DFT results

## GeSi2N4 (Pm), -1.2% biaxial strain in the (100) plane
LDA results
lattice parameter a: 7.731 Å
lattice parameter b: 2.916 Å
cell parameter along the c axis: 7.635 Å
density: 4.083 g/cm3
average nearest-neighbor distance: 1.734 Å
shortest Si–X distance (X in the first shell): 1.715 Å

## magnesium zinc oxide (MgZn₂O₃) (Cm), (100) biaxial strain, ε = +2.4%
PBEsol results
lattice parameter a: 11.51 Å
lattice parameter b: 3.339 Å
cell parameter along the c axis: 7.836 Å
density: 4.648 g/cm3
average nearest-neighbor distance: 1.984 Å
shortest Zn–X distance (X in the first shell): 1.979 Å

## Pt₃TeSSe₄ (Cm), under 2 GPa pressure
r²SCAN+D3(BJ) results
lattice parameter a: 11.92 Å
lattice parameter b: 3.748 Å
cell parameter along the c axis: 8.240 Å
density: 9.611 g/cm3
average nearest-neighbor distance: 2.489 Å
shortest Se–X distance (X in the first shell): 2.506 Å

## Co-Cu compound Co₂Cu (P3̄m1)
PBEsol results
lattice parameter a: 2.465 Å
cell parameter along the c axis: 6.108 Å
density: 9.376 g/cm3
average nearest-neighbor distance: 2.412 Å
shortest Co–X distance (X in the first shell): 2.386 Å
longest Co bond length in the first coordination shell: 2.534 Å

## Fe-Co-Pt-Ni compound Fe₂CoPtNi₄ (Pmm2), +1.5% [010] uniaxial strain
PBEsol results
lattice parameter a: 3.545 Å
lattice parameter b: 3.660 Å
cell parameter along the c axis: 6.983 Å
density: 11.00 g/cm3
average nearest-neighbor distance: 2.458 Å
shortest Pt–X distance (X in the first shell): 2.542 Å

## tantalum niobium carbide (TaNbC) (P3̄m1), (112̄0) biaxial strain, ε = -1.5%
PBE results
lattice parameter a: 3.105 Å
cell parameter along the c axis: 9.796 Å
density: 11.47 g/cm3
average nearest-neighbor distance: 2.165 Å
shortest C–X distance (X in the first shell): 2.163 Å
longest C bond length in the first coordination shell: 2.202 Å

## potassium scandium titanium oxide (KScTi₂O₆) (Amm2)
PBE results
lattice parameter a: 7.686 Å
lattice parameter b: 5.498 Å
cell parameter along the c axis: 5.829 Å
density: 3.718 g/cm3
average nearest-neighbor distance: 1.968 Å

## Fe-Co-Mn-Ni compound FeCoMnNi (Pmmm), +1% [100] uniaxial strain
PBEsol results
lattice parameter a: 3.488 Å
lattice parameter b: 3.445 Å
cell parameter along the c axis: 3.463 Å
density: 9.117 g/cm3
average nearest-neighbor distance: 2.442 Å
shortest Co–X distance (X in the first shell): 2.442 Å

## Y-Mn-Co compound YMnCo (Imma), (001) biaxial strain, ε = -2%
PBEsol results
lattice parameter a: 4.964 Å
lattice parameter b: 5.094 Å
cell parameter along the c axis: 7.085 Å
density: 7.517 g/cm3
average nearest-neighbor distance: 2.641 Å
shortest Co–X distance (X in the first shell): 2.510 Å

## Ge₂SbGaTe₅ (P3m1), (0001) biaxial strain, ε = -0.8%
rev-vdW-DF2 results
lattice parameter a: 4.161 Å
cell parameter along the c axis: 16.92 Å
density: 6.379 g/cm3
average nearest-neighbor distance: 2.920 Å
shortest Te–X distance (X in the first shell): 2.772 Å
longest Te bond length in the first coordination shell: 3.178 Å

## double perovskite Ba₂FeMoO₆ (Fm3̄m), under 4.5 GPa pressure
PBE results
lattice parameter a: 8.049 Å
density: 6.655 g/cm3
average nearest-neighbor distance: 2.141 Å
shortest O–X distance (X in the first shell): 1.950 Å
longest O bond length in the first coordination shell: 2.075 Å
volumetric strain: -3.004 %
measured: Ba2FeMoO6 (double perovskite, Fm-3m) at ambient pressure: a = 8.06 Å

## δ3-MoN
PBE results
lattice parameter a: 5.737 Å
cell parameter along the c axis: 5.665 Å
density: 9.047 g/cm3
average nearest-neighbor distance: 2.147 Å
measured: a = 5.737, c = 5.619 Å (powder, neutron diffraction); MoN (hexagonal): density 9.18 g/cm³ (theoretical (full) density)

## ordered CdS₀.₅Se₀.₅ (Cm)
r²SCAN results
lattice parameter a: 15.70 Å
lattice parameter b: 4.255 Å
cell parameter along the c axis: 10.11 Å
density: 5.135 g/cm3
average nearest-neighbor distance: 2.577 Å
conventional unit cell angle β: 105.3 degrees

## tantalum niobium silicide (Ta₂NbSi₆) (C222), (001) biaxial strain, ε = -1%
PBEsol results
lattice parameter a: 4.717 Å
lattice parameter b: 8.173 Å
cell parameter along the c axis: 6.583 Å
density: 8.155 g/cm3
average nearest-neighbor distance: 2.566 Å
shortest Nb–X distance (X in the first shell): 2.593 Å

## potassium sodium gallium arsenide (K₂NaGaAs₂) (Ibam)
PBE results
lattice parameter a: 6.801 Å
lattice parameter b: 15.04 Å
cell parameter along the c axis: 6.648 Å
density: 3.132 g/cm3
average nearest-neighbor distance: 2.896 Å
measured: a = 6.733, b = 14.809, c = 6.574 Å (diffraction, on the paper's own axes), density 3.25 g/cm³ (X-ray density)

## TiCu (R-3m)
PBEsol results
lattice parameter a: 2.654 Å
cell parameter along the c axis: 13.55 Å
density: 6.718 g/cm3
average nearest-neighbor distance: 2.654 Å
measured: TiCu (amorphous): density 6.25 g/cm³

## Hf₂TaS₅Se (Cm)
PBE+D3(BJ) results
lattice parameter a: 13.21 Å
lattice parameter b: 3.509 Å
cell parameter along the c axis: 8.416 Å
density: 6.880 g/cm3
average nearest-neighbor distance: 2.503 Å
conventional unit cell angle β: 106.0 degrees

## Sn3Si4Ge7 (R3m), +0.8% biaxial strain in the (0001) plane
PBE results
lattice parameter a: 4.178 Å
cell parameter along the c axis: 70.99 Å
density: 4.536 g/cm3
average nearest-neighbor distance: 2.501 Å
shortest Si–X distance (X in the first shell): 2.417 Å
longest Si bond length in the first coordination shell: 2.520 Å

## rutile TiO₂ (P4₂/mnm)
PBEsol results
lattice parameter a: 4.591 Å
cell parameter along the c axis: 2.939 Å
density: 4.281 g/cm3
average nearest-neighbor distance: 1.942 Å
measured: a = 4.589, c = 2.956 Å (rutile, powder, XRD Rietveld), density 4.24 g/cm³ (rutile, specific gravity)

## Ti-Ta-Al compound TiTaAl₄ (Amm2)
PBEsol results
lattice parameter a: 3.969 Å
lattice parameter b: 3.898 Å
cell parameter along the c axis: 12.14 Å
density: 5.952 g/cm3
average nearest-neighbor distance: 2.708 Å
shortest Ta–X distance (X in the first shell): 2.725 Å

## lithium vanadium chromium fluoride (Li₆V₂CrF₁₈) (C2/m)
PBE+U results
lattice parameter a: 15.10 Å
lattice parameter b: 8.653 Å
cell parameter along the c axis: 4.544 Å
conventional unit cell angle β: 90.60 degrees

## ordered In₀.₇₅Ga₀.₂₅Sb₀.₂₅As₀.₇₅ (R3m)
PBE results
lattice parameter a: 4.385 Å
cell parameter along the c axis: 42.87 Å
density: 5.309 g/cm3
average nearest-neighbor distance: 2.634 Å
shortest As–X distance (X in the first shell): 2.492 Å
longest As bond length in the first coordination shell: 2.684 Å

## lead zirconium niobium oxide (Pb₂ZrNbO₆) (P4/mmm)
PBEsol results
lattice parameter a: 4.091 Å
cell parameter along the c axis: 8.188 Å
density: 8.417 g/cm3
average nearest-neighbor distance: 2.198 Å
shortest Pb–X distance (X in the first shell): 2.887 Å
longest Pb bond length in the first coordination shell: 2.901 Å

## calcium silver gallium antimonide (CaAgGaSb₂) (P3m1), (0001) biaxial strain, ε = -1%
PBEsol results
lattice parameter a: 4.476 Å
cell parameter along the c axis: 7.428 Å
density: 5.943 g/cm3
average nearest-neighbor distance: 2.792 Å
shortest Ca–X distance (X in the first shell): 3.080 Å
longest Ca bond length in the first coordination shell: 4.009 Å

## alpha-Bi₂SeO₅, +0.5% [001] uniaxial strain
PBE+D3(BJ) results
lattice parameter a: 11.35 Å
lattice parameter b: 16.39 Å
cell parameter along the c axis: 5.551 Å
density: 7.425 g/cm3
average nearest-neighbor distance: 1.959 Å
shortest Se–X distance (X in the first shell): 1.717 Å
measured: Bi2SeO5 (Aem2): a = 11.425, b = 16.244, c = 5.487 Å (293 K, diffraction, on the paper's own axes)

## CdZnO2 (P3m1), +2.4% biaxial strain in the (0001) plane
PBEsol results
lattice parameter a: 3.454 Å
cell parameter along the c axis: 5.488 Å
density: 6.144 g/cm3
average nearest-neighbor distance: 2.027 Å
shortest Zn–X distance (X in the first shell): 1.946 Å
longest Zn bond length in the first coordination shell: 2.057 Å

## TiMoSSe3 (P3m1)
PBE+D3(BJ) results
lattice parameter a: 3.319 Å
cell parameter along the c axis: 24.75 Å
density: 5.808 g/cm3
average nearest-neighbor distance: 2.496 Å
shortest Se–X distance (X in the first shell): 2.527 Å
longest Se bond length in the first coordination shell: 2.560 Å

## YScSi2O7 (C2), +1% biaxial strain in the (001) plane
PBE results
lattice parameter a: 6.818 Å
lattice parameter b: 8.864 Å
cell parameter along the c axis: 4.692 Å
density: 3.619 g/cm3
average nearest-neighbor distance: 1.744 Å
shortest Si–X distance (X in the first shell): 1.640 Å

## dolomite (CaMgC₂O₆)
r²SCAN results
lattice parameter a: 4.817 Å
cell parameter along the c axis: 15.90 Å
density: 2.875 g/cm3
average nearest-neighbor distance: 1.478 Å
measured: a = 4.81, c = 16.01 Å (dolomite), density 2.8 g/cm³ (dolomite)

## strontium europium zinc silicide (Sr₂Eu₂Zn₃Si₅) (P6̄m2)
PBE+U results
lattice parameter a: 4.246 Å
cell parameter along the c axis: 18.16 Å

## PbBi2Te4 (I-4m2), at 3 GPa
PBEsol results
lattice parameter a: 6.144 Å
cell parameter along the c axis: 12.16 Å
density: 8.217 g/cm3
average nearest-neighbor distance: 3.045 Å
shortest Te–X distance (X in the first shell): 3.010 Å
longest Te bond length in the first coordination shell: 3.131 Å
measured: PbBi2Te4 (trigonal, R-3m) at ambient pressure: density 7.93 g/cm³ (X-ray density)

## GaAl₂AsSb₂ (P3m1)
PBE results
lattice parameter a: 4.288 Å
cell parameter along the c axis: 10.50 Å
density: 4.393 g/cm3
average nearest-neighbor distance: 2.587 Å
shortest Ga–X distance (X in the first shell): 2.649 Å
longest Ga bond length in the first coordination shell: 2.677 Å